Simulation summary

As measured, Ga2O3 (C2/m) has a volume of 10.44 Å³/atom (273 K, diffraction). Calculations on trigonal Ga2O3 [No. 164] with CHGNet 0.3.0 (machine-learned potential) (remark: doubtful: it relaxed to a cell whose proportions differ from the given one's by over 8%) yield a cell volume per atom of 12.8 Å^3/atom.
With DFT (PBE), we obtain for orthorhombic MoN2Zr [No. 58] a cell volume per atom of 11.2 Å^3/atom.
Calculations on monoclinic Pb2Se3Sn2Te3 [No. 8] with DFT-LDA yield a cell volume per atom of 28.0 Å^3/atom.
In experiments on GaP (F-43m), the volume is 20.24 Å³/atom (diffraction). With PBE+D3(BJ), we obtain for zinc-blende GaP [No. 216] a cell volume per atom of 20.7 Å^3/atom.
With r2SCAN meta-GGA, we obtain for tetragonal Cd2Cu2N [No. 123] (at p = 3 GPa) a cell volume per atom of 15.1 Å^3/atom.
With MACE-MPA-0 (machine-learned potential), we obtain for HfTa3Si4 [Pm] a cell volume per atom of 15.6 Å^3/atom.
With CHGNet 0.3.0 (machine-learned potential), we obtain for orthorhombic Hg2Te3Zn [No. 44] ([010] axis strained uniaxially by +1%) (remark: doubtful: it relaxed to a cell whose proportions differ from the given one's by over 8%) a cell volume per atom of 34.2 Å^3/atom.
Calculations on orthorhombic HgPb2Se2Te [No. 71] with DFT (PBE) yield a cell volume per atom of 29.9 Å^3/atom.
Calculations on BiFe2AlO6 [R3] with PET-OMat-S (machine-learned potential) yield a cell volume per atom of 11.4 Å^3/atom.
With DFT (PBEsol), we obtain for cubic Cl6CuK2La [No. 225] a cell volume per atom of 27.9 Å^3/atom.
Measurements on Ru (P63/mmc) find a volume of 13.55 Å³/atom (diffraction). Calculations on face-centered cubic Ru with PBE+rVV10L yield a cell volume per atom of 13.7 Å^3/atom.
Calculations on Ag2NiGeO4 [Pmm2] (+1% biaxial strain in the (001) plane) with DFT (PBEsol) yield a cell volume per atom of 11.8 Å^3/atom.